First-principles data

formula; space group; system; lab value; functional; remark; result
Bi₂Si₃O₉; P6₃/m, No. 176; Rh at the Si position (Rh_{Si}), 1 in every 6 substituted; -; r2SCAN; -; "calculated widest band gap in the vicinity of the Fermi level 1.089 eV; calculated ε(lowest unoccupied) − ε(highest occupied) 1.089 eV"
Mg₂CuAs₂O₈; P1̄, No. 2; neutral missing Mg atom (v_{Mg}), 26 atoms per supercell; -; SOGGA; -; "calculated widest band gap in the vicinity of the Fermi level 2.432 eV; calculated ε(lowest unoccupied) − ε(highest occupied) 0.566 eV"
copper thiophosphate; Pmn2₁, No. 31; Sb at the S position (Sb_{S}) (site 1 of 3), 1 in every 16 substituted; -; HSE06; doubtful; calculated widest band gap in the vicinity of the Fermi level 0.615 eV
CdZn₅SSe₅; Cm, No. 8; neutral missing Zn atom (v_{Zn}) (site 4 of 5), 36 atoms per supercell; -; HSE06; -; "calculated widest band gap in the vicinity of the Fermi level 2.207 eV; calculated ε(lowest unoccupied) − ε(highest occupied) 0.000 eV"
Rb₂YScSe₄; P2/m, No. 10; Zr at the Sc position (Zr_{Sc}), 1 in every 4 substituted; -; sX-LDA; -; "calculated widest band gap in the vicinity of the Fermi level 1.615 eV; calculated ε(lowest unoccupied) − ε(highest occupied) 0.273 eV; total magnetic moment per cell 1 μB; largest local spin magnetic moment μ_spin 0.555 μB"
Sr₃Bi₂S₄Te₂; R3̄m, No. 166; neutral missing S atom (v_{S}) (next to 6 Sr), 33 atoms per supercell; -; rev-vdW-DF2; -; "calculated widest band gap in the vicinity of the Fermi level 0.782 eV; calculated ε(lowest unoccupied) − ε(highest occupied) 0.000 eV"
MgCu2SiSTe3; Cm; -; -; vdW-DF-cx; -; "calculated widest band gap in the vicinity of the Fermi level 0.823 eV; calculated ε(lowest unoccupied) − ε(highest occupied) 0.823 eV"
Hf₂SnGeO₈; Pm, No. 6; Ta at the Sn position (Ta_{Sn}), 1 in every 4 substituted; -; r2SCAN+D3(BJ)-ATM; -; "calculated widest band gap in the vicinity of the Fermi level 3.072 eV; calculated ε(lowest unoccupied) − ε(highest occupied) 0.000 eV"
Al₄P₃As; Pmm2, No. 25; Pb at the Al position (Pb_{Al}) (next to 4 P), 1 in every 16 substituted; -; r2SCAN; -; "calculated widest band gap in the vicinity of the Fermi level 1.040 eV; calculated ε(lowest unoccupied) − ε(highest occupied) 0.000 eV"
Al₄ZrTiO₁₀; Amm2, No. 38; neutral missing O atom (v_{O}) (next to 2 Al and 2 Zr), 48 atoms per supercell; -; HSE06; -; "calculated widest band gap in the vicinity of the Fermi level 2.911 eV; calculated ε(lowest unoccupied) − ε(highest occupied) 2.053 eV"
scheelite-type scandium vanadate; I4₁/a, No. 88; Re at the vanadium position (Re_{V}), 1 in every 8 substituted; undoped ScVO4 (I41/amd): optical gap = 3.49 eV (77 K, lowest band of the luminescence excitation spectrum); B3LYP; -; "calculated widest band gap in the vicinity of the Fermi level 1.806 eV; calculated ε(lowest unoccupied) − ε(highest occupied) 1.642 eV; total magnetic moment per cell 2 μB; largest local spin magnetic moment μ_spin 0.931 μB"
Sc₃Ga₃Al₂N₈; P4̄, No. 81; neutral Sc-on-Ga antisite (Sc_{Ga}) (site 2 of 2), 32 atoms per supercell; -; HISS; -; "calculated widest band gap in the vicinity of the Fermi level 4.758 eV; calculated ε(lowest unoccupied) − ε(highest occupied) 4.758 eV"